DFT results

monoclinic Sc<sub>2</sub>Se<sub>3</sub> (C2/m)
functional: LDA
energy relative to the R-3 phase: -24.86 meV atom⁻¹

Ta (Im-3m), +6.75% shear strain between [110] and [001]
functional: EAM (force field)
strain energy E<sub>s</sub>: 22.97 meV atom⁻¹
τ: 6.139 GPa

Ta2Si (I4/mcm), +2.4% uniaxial strain along [100]
functional: PBEsol
volume: 16.0 Å³/atom

trigonal TaWS<sub>3</sub>Te (P3m1), +2% uniaxial strain along [1-100]
functional: rVV10
DOS near E<sub>F</sub> (about ±0.2 eV): 0.478 states/eV per atom
strain energy E<sub>s</sub>: 4.300 meV atom⁻¹
uniaxial normal stress (compression negative): 3.187 GPa

tetragonal Ni<sub>3</sub>Sn (I4/mmm)
functional: SOGGA
DOS near E<sub>F</sub> (about ±0.2 eV): 0.634 states/eV per atom
average Fermi velocity: 3.992 10⁵ m/s

rhombohedral CoNi<sub>2</sub>Al (R-3m)
functional: PET-OMat-S (machine-learned potential)
remark: without LO-TO splitting
highest optical phonon frequency at Γ: 351 cm-1

tetragonal SrPd<sub>2</sub>P<sub>4</sub> (I4/mmm)
functional: PET-MAD-S 1.6 (machine-learned potential)
elastic constant C<sub>44</sub>: 22.87 GPa
Hill-averaged Poisson ratio: 0.342
longitudinal wave speed c<sub>L</sub> in a polycrystal: 5.126 km s⁻¹
polycrystalline transverse sound velocity: 2.511 km s⁻¹
Debye temperature from elastic wave velocities: 312.4 K

cubic KBaTi<sub>2</sub>O<sub>6</sub> (Fm-3m)
functional: r²SCAN
remark: doubtful
DOS near E<sub>F</sub> (about ±0.2 eV): 0.301 states/eV per atom

ZnGa2SnN4 (I-4)
functional: r²SCAN
unit cell dimension a: 4.644 Å
length of lattice vector c: 9.213 Å
ρ: 6.345 g/cm³
average nearest-neighbour interatomic distance: 1.980 Å

monoclinic Te<sub>3</sub>SeO<sub>8</sub> (C2)
functional: r2SCAN+D3(BJ)-ATM
mean clamped-ion dielectric constant: 4.922
zero-frequency electronic refractive index (directional average): 2.219

triclinic ZnIn<sub>2</sub>S<sub>2</sub>Se<sub>2</sub> (P1), at 4 GPa
functional: r²SCAN
volume: 23.7 Å³/atom

tetragonal FeGa<sub>2</sub>Te<sub>4</sub> (P-42m)
functional: LDA
remark: not the ground state
DOS near E<sub>F</sub> (about ±0.2 eV): 0.486 states/eV per atom
spin polarization around the Fermi energy: -75.06 %
highest spin magnetic moment among all atomic sites: 3.272 Bohr magnetons

orthorhombic MnO (Cmc2<sub>1</sub>), -1% biaxial strain in the (001) plane
functional: r²SCAN
volume: 12.7 Å³/atom
experiment: unstrained MnO (Fm-3m): volume = 11.02 Å³/atom (diffraction)

rhombohedral CuInAu<sub>2</sub>Sn<sub>2</sub> (R3m)
functional: HSE06
volume: 22.3 Å³/atom

monoclinic Ag<sub>2</sub>Ga<sub>2</sub>SSe<sub>3</sub> (C2), +1.6% biaxial strain in the (001) plane
functional: r²SCAN
theoretical minimum vertical band gap: 1.034 eV

tetragonal BeOsGe (I4mm)
functional: HSE06
theoretical minimum vertical band gap: 2.234 eV

YScIn2N4 (R-3m), at 10 GPa
functional: r²SCAN
volume: 12.2 Å³/atom

MgAl2O4 spinel (Fd-3m), -1% biaxial strain in the (110) plane
functional: rigid-ion Morse (force field)
strain energy E<sub>s</sub>: 2.165 meV atom⁻¹
mean biaxial stress (tension positive): -3.700 GPa

monoclinic Lu<sub>2</sub>Si<sub>2</sub>S<sub>7</sub> (C2/m)
functional: r²SCAN
avg. 1NN shell distance (S site): 2.116 Å

Li2InAlSe2S2 (C2)
functional: HSE06
remark: without LO-TO splitting
highest optical phonon frequency at Γ: 445 cm-1

PbGa2MgN4 (I-42m)
functional: r²SCAN
electron effective mass: 0.12 m0

cubic Au<sub>3</sub>TaS<sub>4</sub> (P-43m)
functional: PBEsol
elastic constant C<sub>44</sub>: 15.33 GPa
Hill-averaged Poisson ratio: 0.284
longitudinal wave speed c<sub>L</sub> in a polycrystal: 3.070 km s⁻¹
polycrystalline transverse sound velocity: 1.685 km s⁻¹
Debye temperature from elastic wave velocities: 190.8 K

cubic HfZrMo<sub>4</sub> (F-43m), on the lattice of HfZrCo4
functional: MACE-MPA-0 (machine-learned potential)
remark: without LO-TO splitting
highest optical phonon frequency at Γ: 498 cm-1

orthorhombic NbZr<sub>2</sub>C (Cmcm), +1% biaxial strain in the (010) plane
functional: r²SCAN
volume: 17.0 Å³/atom

tetragonal Ga<sub>2</sub>Se<sub>2</sub>Te (I4<sub>1</sub>md), -0.5% uniaxial strain along [001]
functional: r²SCAN
unit cell dimension a: 7.348 Å
length of lattice vector c: 10.77 Å
ρ: 4.854 g/cm³
average nearest-neighbour interatomic distance: 2.451 Å
minimum first-shell distance around Se: 2.422 Å
maximum distance from Se to its first-shell neighbors: 2.474 Å
experiment: unstrained Ga2Se2Te (I41md): a = 7.261, c = 10.72 Å (diffraction)

MgTiGa2 (P4/mmm), +0.8% uniaxial strain along [001]
functional: HSE06
volume: 16.3 Å³/atom

rhombohedral In<sub>4</sub>PAsSb<sub>2</sub> (R3m)
functional: PBEsol
B<sub>0</sub>: 50 GPa

cubic Cd<sub>3</sub>HgS<sub>4</sub> (P-43m)
functional: PET-OMat-S (machine-learned potential)
volume: 26.3 Å³/atom

monoclinic SrMg<sub>2</sub>In<sub>3</sub>Pd<sub>2</sub> (Cm)
functional: optPBE-vdW
volume: 23.6 Å³/atom

hexagonal Ba<sub>2</sub>PtCuSb<sub>2</sub> (P-6m2)
functional: HSE06
remark: without LO-TO splitting
highest optical phonon frequency at Γ: 182 cm-1

Cs2Ga2SeTe3 (C2)
functional: HSE06
theoretical minimum vertical band gap: 2.172 eV

orthorhombic CsRbLi<sub>4</sub>F<sub>6</sub> (Cmmm)
functional: PBEsol
static dielectric constant: 10.1